antiperovskite Ti3InC [Pm-3m] by DFT-LDA => electronic density of states near the Fermi level (within about 0.4 eV) 0.721 states/eV per atom
Cd2AsI, sheet, two layers, turned 180°, I over As by PBE+D3(BJ) => binding energy per unit area between the two layers 0.195 J/m²
PbSnSSe [Pmm2] by DFT (PBE) => maximum zone-centre phonon frequency ω_max of the modelled cell 150.2 cm-1
ScBN2 [P3m1] by DFT (PBEsol) (remark: doubtful) => CBM effective mass 0.94 m_0
B2 CsI by DFT-LDA => CBM effective mass 0.26 m_0; vs measured: electron mass 0.96 m_e (CsCl type, polaron mass)
Ru2ZnGe (ruthenium zinc germanide) [P4/mmm] by MS2 => calculated electronic band gap 0.00 eV
marcasite-type OsP2 [Pnnm] by DFT (PBEsol) => lattice parameter a 5.099 Å, unit cell dimension b 5.895 Å, unit-cell parameter c 2.914 Å, crystal density 9.563 g/cm^3, average nearest-neighbor distance 2.275 Å, average distance from P to its 4 nearest neighbors 2.336 Å; vs measured: a = 5.084, b = 5.874, c = 2.904 Å (single crystal, 120 K, single-crystal X-ray diffraction, on the paper's own axes), density 9.47 g/cm³ (orthorhombic)
BiSbSe3, sheet, two layers, parallel, Se over Se by SevenNet-l3i5+D3(BJ) (machine-learned potential) => binding energy per unit area between the two layers 0.203 J/m²
InS (indium sulfide), sheet by r²SCAN+D3(BJ) => ionization potential 6.70 eV
In3GaTe2SeS [P3m1], 3 + 3 superlattice by DFT-LDA (remark: doubtful: it includes the strain energy of another functional's geometry) => formation energy per atom -0.36 eV/atom
GaS, sheet, two layers, turned 180°, S over a hollow by PBE+D4 => conduction band minimum below the vacuum level 3.85 eV
TaSnSe4 [P2/m] by DFT-LDA => electronic density of states near the Fermi level (within about 0.4 eV) 0.379 states/eV per atom
YScIn2Al2N6 [P3m1], 1 + 1 superlattice by DFT (PBEsol) => CBM effective mass 0.51 m_0
B31 RhSi by DFT (PBEsol) => formation energy per atom -0.89 eV/atom; vs measured: RhSi (P213): formation enthalpy -122.17 kJ/mol, or -0.63312 eV/atom
MgCdHg2Te4 (magnesium cadmium mercury telluride) [Pc], 2 + 2 superlattice by DFT (PBE) => average volume per atom 36.3 Å^3/atom
Ge2SbBiSe5, sheet, two layers, parallel, Se over Sb by rev-vdW-DF2 (remark: doubtful) => conduction band minimum below the vacuum level 4.90 eV
ZnHg2STe2 [P3m1] by DFT (PBE) => formation energy per atom -0.24 eV/atom
InAlO3 (indium aluminum oxide), sheet, two layers, parallel, O over O by PET-OMat-S+D3(BJ) (machine-learned potential) => binding energy per unit area between the two layers 0.217 J/m²
intermetallic CeCuSn [P6_3/mmc] by DFT (PBE) => net spin moment 0.32 μB/atom; vs measured: saturation moment per atom 0.3333 μB (in a saturating field, 5 K, VSM magnetisation at 80 kOe)
SbAsFeGaO6 [R3], 2 + 2 superlattice by DFT (PBE) (remark: not the ground state) => crystal density 5.125 g/cm^3, average nearest-neighbor distance 1.891 Å, lattice parameter a 5.624 Å, unit-cell parameter c 29.69 Å, average distance from Sb to its 3 nearest neighbors 2.028 Å, average distance from As to its 3 nearest neighbors 1.849 Å
TiSe2 (titanium selenide), sheet by DFT-LDA => work function Φ 5.57 eV
Ge2SbScSe5, sheet, two layers, parallel, Se over Sb by DFT-LDA => binding energy per unit area between the two layers 0.201 J/m²
Ti2PdPtGeSi [Pmm2], 1 + 1 superlattice by DFT-LDA => hole conductivity effective mass (directional harmonic mean) 0.774 m_0
CsSnClIBr [P4/mmm], 1 + 1 superlattice by r2SCAN meta-GGA => CBM effective mass 0.10 m_0
GaTe, sheet, two layers, turned 180°, Te over Ga by MACE-MPA-0+D3(BJ) (machine-learned potential) => binding energy per unit area between the two layers 0.281 J/m²
Pb2HfTiN4 (lead hafnium titanium nitride) [Pmc2_1], 2 + 2 superlattice by r2SCAN meta-GGA => hole conductivity effective mass (directional harmonic mean) 0.636 m_0
Sr2ZrTiO6 (strontium zirconium titanium oxide) [P4/mmm], 2 + 2 superlattice by PW91 (remark: doubtful) => hole conductivity effective mass (directional harmonic mean) 1.397 m_0
BaSrMn2O6 (barium strontium manganese oxide) [P-3m1], 2 + 2 superlattice by DFT-LDA (remark: not the ground state) => largest local magnetic moment (spin contribution) 2.566 Bohr magnetons
Pb3CdSe4 (lead cadmium selenide) [R-3m] by DFT (PBEsol) => hole conductivity effective mass (directional harmonic mean) 0.206 m_0
CuTaO3 [R-3c] by DFT (PBEsol) => G_VRH 55.25 GPa, modulus of elasticity (Hill average) 153.8 GPa, elastic stiffness coefficient c11 364.4 GPa, elastic stiffness coefficient c12 204.0 GPa, elastic stiffness coefficient c13 181.7 GPa, elastic stiffness coefficient c33 291.5 GPa
NaAgCl2 [P4/mmm], 1 + 1 superlattice by BLYP => CBM effective mass 0.32 m_0
CsKPtC2 (cesium potassium platinum carbide) [P2/m], 1 + 1 superlattice by rSCAN => CBM effective mass 0.25 m_0